DFT results

Compound	Symmetry	System	Method	Remark	Volume [Å³/atom]	experimental value
Sn4HgCd3S4	Cm, no. 8	+2% [001] uniaxial strain	PBEsol	-	24.3	-
ScYCSe	P6_3mc, no. 186	-	mBEEF	-	18.5	-
ZnBeTeSe	Pmc2_1, no. 26	-	PET-MAD-S 1.6 (machine-learned potential)	-	22.6	-
Ir2AsPO8	Imm2, no. 44	-	vdW-DF-cx	doubtful: the cell isn't fully relaxed	10.3	-
Al2Ag2La	I4/mmm, no. 139	(110) plane strained biaxially by -1.5%	HSE06	-	21.3	-
WLaBaNaO6	F-43m, no. 216	-	MS1	-	15.8	-
MoV2Si	P4_2/mmc, no. 131	-	PBEsol	-	13.2	-
Be2Al2Si2P5N	P1	-	PBEsol	-	15.8	-
SnNi2Pd	P4/mmm, no. 123	-	AM05	-	13.7	-
PtTe	R3m, no. 160	-	HSE06	-	22.2	PtTe (P63/mmc): volume 19.93 Å³/atom (diffraction)
GaPtMg2Sr	I4mm, no. 107	-	PBEsol	-	22.5	-
TaSrP2O8	C2/m, no. 12	(001) plane strained biaxially by +2%	r2SCAN	-	13.8	-
CrB-type tantalum monoboride	-	-0.75% [001] uniaxial strain	r2SCAN	-	11.2	unstrained TaB (Cmcm): volume 11.21 Å³/atom (diffraction)
Hf3SSe2Te3	P3m1	-4.5% biaxial strain in the (0001) plane	r2SCAN+D3(BJ)	-	25.5	-
MoTi3Zr2C6	P4/mmm, no. 123	-	GAM	-	11.1	-
PbSnO3	C2/m	-	r2SCAN	-	15.0	PbSnO3 (Fd-3m): volume 15.39 Å³/atom (diffraction)